alpha-eucryptite (LiAlSiO4) (R3): theory against experiment

Volume: lab: 11.38 Å³/atom (diffraction) | calculated: HSE06 hybrid DFT 11.26 Å³/atom; PBE0 11.25 Å³/atom; r2SCAN meta-GGA 11.21 Å³/atom